DFT results

- ordered W0.5Mo0.5S2, atomically thin sheet, in-plane ε_xx = ε_yy = -1.5%: DFT (PBE) conduction band minimum below the vacuum level 4.00 eV
- B1 ZnS: DFT (PBEsol) cell volume per atom 15.8 Å3/atom; vs experiment: ZnS (4-layer polytype, P63mc): volume = 19.81 Å³/atom (diffraction)